Computed values

Formula, Symmetry, Case, Method, Remark, Result, expt.
orthorhombic mercury(II) telluride (HgTe), "Pnma, No. 62", -, rev-vdW-DF2, -, shear modulus (Hill average) 8.11 GPa; Young's modulus (Hill average) 21.53 GPa; Poisson's ratio (Hill average) 0.327; longitudinal speed of sound in a polycrystal 1.965 km/s; transverse speed of sound in a polycrystal 0.996 km/s; elastic Debye temperature 103.3 K, "HgTe (F-43m): shear modulus = 14.6 GPa (290 K, Hill average from single-crystal stiffnesses), Young's modulus = 39.4 GPa (290 K, Hill average from single-crystal stiffnesses), Poisson's ratio = 0.344 (isotropic average of measured elastic constants), longitudinal speed of sound = 2.76 km/s (298 K); HgTe (zincblende, F-43m): Debye temperature = 143 K (T → 0 limit, from elastic constants, ultrasonic pulse superposition)"
LaFeC2, Cc, -, HISS, -, net moment 0.4 μB/atom, -
trigonal indium selenochloride (InSeCl), "P3m1, No. 156", -, r2SCAN+D3(BJ), doubtful, hole mass (harmonic mean over directions) 0.491 m_e, -
Hf5Ga3, P63/mcm, -0.8% biaxial strain in the (0001) plane, r2SCAN, -, strain normal to the (0001) plane 0.478 %, -
monoclinic SrYGa₈, "C2/m, No. 12", -, PBEsol, -, mean distance from the Y site to its 16 nearest neighbours 3.330 Å, -
triclinic TlC₄O₂F₂, "P1̄, No. 2", +0.75% uniaxial strain parallel to [010], r2SCAN, -, lattice constant a 3.643 Å; lattice constant b 6.834 Å; lattice constant c 10.15 Å; density 4.449 g/cm³; mean distance to the nearest neighbour 1.484 Å; shortest distance from Tl to its first shell of neighbours 2.782 Å, "TlC4O2F2 (P-1): a = 3.718, b = 6.76, c = 10.202 Å (293 K, X-ray diffraction, on the paper's own axes)"
CaMgZnSi2, I-4m2, -, HSE06, -, lowest optical phonon at the zone centre (negative if imaginary) 69.03 cm⁻¹, -
Ga2Sb4N3P3, P3m1, -, r2SCAN+SOC, -, density of states within about 0.4 eV of the Fermi level 0.349 states/eV per atom, -